Crystal; Symmetry; Case; Theory; Calculated energy band gap [eV]; observed
CsLiTa2O6; R3m; -; DFT (PBEsol); 2.66; -
lanthanum orthotantalate; P-4m2, #115; -; HSE06@PBE; 3.90; -
HgPbS2; P3m1, #156; keeping the PbCdS2 lattice; HSE06@PBE; 1.31; -
CuGaSSe; Cc; +1.5% biaxial strain in the (001) plane, other dimensions held; PBE+D4; 0.16; unstrained CuGaSSe (I-42d): band gap 2.08 eV (experimental value quoted from Samanta)